Calculated properties

Formula, Space group, System, Theory, Remark, Result, experimental value
MgScPdNi, "F-43m, cubic", -, HSE06, -, DOS within ~0.2 eV of EF 0.492 states/eV per atom; average vF 6.968 10⁵ m/s; Voigt–Reuss–Hill shear modulus 31.51 GPa; VRH-averaged elastic modulus E 85.90 GPa; C11 128.6 GPa; C12 92.54 GPa, -
ScZrP2, "I4_1/amd, tetragonal", -, PET-OMAD-S (machine-learned potential), -, formation energy per atom -1.53 eV/atom, -
hexagonal Mn3Ge, P63/mmc, +2.4% biaxial strain in the (0001) plane, r2SCAN+rVV10, -, DOS within ~0.2 eV of EF 0.747 states/eV per atom; spin polarization near the Fermi level -41.38 %; maximum spin magnetic moment on a single atom 3.647 μ_B, "unstrained Mn3Ge (D0_19, P63/mmc): ordered moment 2.4 μB (for Mn, 77 K, composition Mn3.4Ge)"
TlAlCl2F4, "C2/m, monoclinic", at the lattice parameters of TlGaCl2F4, r2SCAN, -, softest optical mode frequency at q = 0 (negative if unstable) 86.24 cm^-1; mean high-frequency relative permittivity 2.948; long-wavelength index of refraction (isotropic average) 1.717, -
TaAgAl, "P4/nmm, tetragonal", -, PET-OMat-S (machine-learned potential), -, cell volume per atom 17.5 Å³ per atom, -
AgCuF6, "R-3, rhombohedral", -, PBEsol, without LO-TO splitting, highest phonon wavenumber at q = 0 (without LO–TO splitting) 532 cm^-1, -
strontium gallate, "P2_1, monoclinic", at the lattice parameters of SrAl2O4, PBEsol, -, calculated minimum direct band gap 3.157 eV, -
NaAgN2O6, "R-3, rhombohedral", -, PBEsol, -, Voigt–Reuss–Hill shear modulus 11.63 GPa; VRH-averaged elastic modulus E 31.54 GPa; maximum phonon frequency at Γ (simulation cell) 1363 cm^-1; ΔE_mix vs. R-3c NaNO3 and R-3c AgNO3 -1.027 meV per atom; VRH Poisson's ratio 0.355; polycrystalline longitudinal sound velocity 3.916 km s⁻¹, -
trigonal Se, P3121, -, HSE06+D3, -, cell volume per atom 29.5 Å³ per atom, volume 27.10 Å³/atom (diffraction)
Na2Li2HfO4, "C2/m, monoclinic", -, HSE06, -, calculated minimum direct band gap 4.921 eV, -
Au2TiAl, "P4/mmm, tetragonal", -, r2SCAN+D3(BJ), -, magnetic moment per atom 0.27 μB/atom, -
TiTa2C2, Immm, -, r2SCAN+D3(BJ), -, cell volume per atom 12.6 Å³ per atom, -